First-principles data

MgLu3O [Pm-3m] / LAK / formation energy -1.20 eV per atom
Ba2PtSe [P4/mmm] / DFT (r2SCAN) / lattice constant a 4.617 Å / lattice constant c 6.525 Å / density 6.551 g/cm³ / mean distance to the nearest neighbour 3.263 Å
Sc3ZrSb2 [P-4m2] / DFT (PBEsol) / resistivity times mean free path, ρλ (in the basal plane) 14.36 10⁻¹⁶ Ω m² / resistivity times mean free path, ρλ (along c) 44.71 10⁻¹⁶ Ω m² / Poisson's ratio (Hill average) 0.295 / longitudinal speed of sound in a polycrystal 4.926 km/s / transverse speed of sound in a polycrystal 2.658 km/s / elastic Debye temperature 313.2 K
double perovskite Sr2AlTaO6 [Fm-3m] / hybrid DFT (HSE06) / volume 11.8 Å³ per atom
Ti2TaSb [P4/mmm] / MACE-MPA-0 (machine-learned potential) / formation energy -0.30 eV per atom
Nb2VMn3 [P4/mmm], under biaxial strain of +3% in the (110) plane / DFT (PBEsol) (remark: without LO-TO splitting) / highest zone-center phonon 316 cm⁻¹
Ni5Ag [Cmmm] / DFT (r2SCAN) / density 9.552 g/cm³ / mean distance to the nearest neighbour 2.468 Å / lattice constant a 3.602 Å / lattice constant b 10.75 Å / lattice constant c 3.604 Å / mean distance from the Ag site to its 12 nearest neighbours 2.581 Å
Cu2ZnSnSe4 [I-42m] / DFT (LDA) (remark: without LO-TO splitting) / highest zone-center phonon 231 cm⁻¹; vs experimental value: Cu2ZnSnSe4 (I-4): highest zone-centre phonon 236 cm⁻¹ (powder, Raman)
CaIn2SnO6 [R3], under an applied pressure of 3 GPa / DFT (PBEsol) / lowest optical phonon at the zone centre (negative if imaginary) 132.6 cm⁻¹
GaAl3As2PSb [Pm], under biaxial strain of +1% in the (001) plane / hybrid DFT (HSE06) / lowest optical phonon at the zone centre (negative if imaginary) 60.94 cm⁻¹
Cu2CdPbS4 [I-42m] / PET-MAD-S 1.6 (machine-learned potential) / shear modulus (Hill average) 21.91 GPa / Young's modulus (Hill average) 59.28 GPa / elastic constant C11 82.32 GPa / elastic constant C12 58.08 GPa / elastic constant C13 59.50 GPa / elastic constant C33 86.69 GPa
Zn2Hg2SeTe3 [Pmm2] / N12 / formation energy -0.28 eV per atom